Compound, Space group, Case, Functional, Remark, Result, measured
FrRuCl4F2, "P-1, triclinic", -, r²SCAN, not the ground state; doubtful, me* 1.34 mₑ, -
TlCl2Br, Cm, -, HSE06+D3, -, calculated bandgap 2.99 eV, -
SiSe2, I-42d, -, SCAN, doubtful: it includes the strain energy of another functional's geometry, heat of formation -0.48 eV/atom, "SiSe2 (phase not stated): formation enthalpy -177.6 kJ/mol (single crystal, 298.15 K, fluorine combustion calorimetry)"
rubidium azide, "I4/mcm, tetragonal", on the lattice of KN3, PBEsol, -, static dielectric constant 4.9, -
Cu4Si, "I4/m, tetragonal", +2.25% uniaxial strain along [001], HSE06, without LO-TO splitting, ω_max(Γ) 268 cm^-1, -
Nb2S, "P4/nmm, tetragonal", +3% uniaxial strain along [110], HSEsol, -, DOS within ~0.2 eV of EF 0.489 states/eV per atom, -
Ga4NPAs2, "Pm, monoclinic", -, MACE-MPA-0 (machine-learned potential), -, lowest zone-center optical phonon frequency (negative if imaginary) 68.90 cm^-1, -
BaCa3Zn2, "P4mm, tetragonal", -, r²SCAN, -, C33 35.47 GPa; C44 12.53 GPa; Poisson's ratio from the Hill-averaged bulk and shear moduli 0.237; longitudinal sound velocity vl (polycrystalline) 3.569 km s⁻¹; vt (polycrystal) 2.095 km s⁻¹; elastic-constant Debye temperature TD 215.1 K, -
Zn3WN4, "I-42m, tetragonal", -, r2SCAN+D3(BJ)+SOC, -, mean atomic volume 12.0 Å³/atom, -
YScC, "P2/m, monoclinic", +0.8% uniaxial strain along [010], PET-OMat-S (machine-learned potential), -, mean atomic volume 20.5 Å³/atom, -
Si4Se7S, P3m1, -, rVV10, -, "hole eff. mass (directional harmonic avg.) 0.413 mₑ; Voigt–Reuss–Hill shear modulus 24.24 GPa; Young's modulus (Voigt–Reuss–Hill average) 60.42 GPa; maximum phonon frequency at Γ (simulation cell) 449.4 cm^-1; E_mix (ref. SiS2 and SiSe2, both P-3m1) 7.475 meV/atom; Poisson's ratio from the Hill-averaged bulk and shear moduli 0.246", -
Nb2VZn, "P4/mmm, tetragonal", -, PBEsol, without LO-TO splitting, ω_max(Γ) 268 cm^-1, -
Si3Sb4, "Fd-3m, cubic", -, LDA, -, heat of formation 0.38 eV/atom, -
Sc2InAl2N5, "I4mm, tetragonal", -, LDA, -, calculated direct band gap 0.705 eV, -
ZrAuCuAl, "F-43m, cubic", on the lattice of ZrNiCuAl, HSE06, -, lowest zone-center optical phonon frequency (negative if imaginary) 141.4 cm^-1, -
iridium, -, +0.8% uniaxial strain along [110], r²SCAN, -, DOS within ~0.2 eV of EF 0.885 states/eV per atom; ⟨vF⟩ 8.102 10⁵ m/s; orientationally averaged unscreened plasma frequency 10.78 eV; ρ0λ averaged over transport directions 3.720 10⁻¹⁶ Ω m²; strain energy per atom 1.675 meV/atom; applied uniaxial stress (σ > 0 for tension) 4.699 GPa, "Ir (Fm-3m): product of resistivity and mean free path 3.8 10⁻¹⁶ Ω m² (film, 295 K, by Fuchs' model, Fuchs-Sondheimer fit of resistivity against thickness)"
NaScAg2Cl6, R3, -, HSE06, -, heat of formation -1.57 eV/atom, -
TaRu3Co2, "P-6m2, hexagonal", -, SevenNet-0 (machine-learned potential), -, heat of formation 0.09 eV/atom, -
Ag4C2SO5, "Pm, monoclinic", -, r2SCAN+D4, -, me* 1.26 mₑ, -
CrB-type niobium monoboride, -, -0.8% biaxial strain in the (001) plane, PBEsol, -, DOS within ~0.2 eV of EF 0.231 states/eV per atom; ⟨vF⟩ 6.057 10⁵ m/s; strain energy per atom 2.717 meV/atom; mean in-plane stress σ∥ (positive = tensile) -4.957 GPa, -
YNaSTe, "R3m, rhombohedral", -, rSCAN, doubtful: it includes the strain energy of another functional's geometry, heat of formation -1.77 eV/atom, -
Rb2K3AuO2Te, "Pmm2, orthorhombic", on the lattice of Rb2K3AgO2Te, r²SCAN, without LO-TO splitting, ω_max(Γ) 583 cm^-1, -
Sr2Ni2Ru2Si3Ge, "C2, monoclinic", -0.75% biaxial strain in the (001) plane, r²SCAN, -, lowest zone-center optical phonon frequency (negative if imaginary) 118.2 cm^-1, -
2H-WS2, P63/mmc, -4.5% uniaxial strain along [1-100], rev-vdW-DF2, -, strain energy per atom 28.93 meV/atom; applied uniaxial stress (σ > 0 for tension) -11.60 GPa, -
MnCoPtAl, "F-43m, cubic", -, PBEsol+SOC, -, magnetic moment per atom 1.24 μB/atom, -
Ti4TaV3Mn2, "Amm2, orthorhombic", "+3% uniaxial strain along [100], other dimensions held", HSE06, -, calculated bandgap 0.00 eV, -
Pb2CaSnTe4, P2/m, -, PBEsol, -, bulk modulus B0 44 GPa, -
ZrRu2Si, "Fm-3m, cubic", at 1.5 GPa, r²SCAN, -, mean atomic volume 14.7 Å³/atom, -
SnTiS2Se2, "P3m1, trigonal", -, r2SCAN+rVV10, -, heat of formation -0.95 eV/atom, -
MoIr2, "Cmcm, orthorhombic", -, SCAN, -, DOS within ~0.2 eV of EF 0.575 states/eV per atom, -
gamma-copper(I) bromide, -, at 1.5 GPa, PBEsol, without LO-TO splitting, ω_max(Γ) 157 cm^-1, "CuBr (F-43m) at ambient pressure: highest zone-centre phonon 138 cm⁻¹ (single crystal, 80 K, Raman)"
Na8SeO3, "Pm-3m, cubic", -, PBEsol, -, density 2.538 g/cm3; mean nearest-neighbour distance 2.515 Å; a-axis lattice constant 5.881 Å; avg. distance from O to its 8 NNs 2.498 Å; avg. distance from Se to its 8 NNs 2.704 Å, -